First-principles data

Task: estimate the SevenNet-0 (machine-learned potential) result for CaCl2 (space group Fm-3m).
Answer: atomic volume 26 Å^3/atom
In the lab, CaCl2 (Pnnm) shows a volume of 28.09 Å³/atom (diffraction).

Task: estimate the PET-MAD-S 1.6 (machine-learned potential) result for Ga2NP (space group P-4m2).
Answer: elastic stiffness c44 90.47 GPa, νH 0.257, Vickers hardness HV from an empirical formula 10.73 GPa, polycrystalline longitudinal elastic wave velocity vl 6.602 km/s, polycrystalline shear wave velocity 3.775 km/s and Debye temperature (elastic) 502.5 K

Q: What does PBE give for CsGaOS (space group #25)?
A: The calculated density is 4.342 g/cm³, the average distance from each atom to its closest neighbor is 2.280 Å, the unit cell dimension a is 3.431 Å, the cell parameter along the b axis is 3.878 Å, the lattice parameter c is 7.205 Å and the avg. NN distance at the Ga site (2 neighbors) is 1.981 Å.

Q: What does HSE06 give for Ge4S7Se (space group #156) (+3% biaxial strain in the (0001) plane)?
A: The computed minimum direct energy gap is 1.334 eV.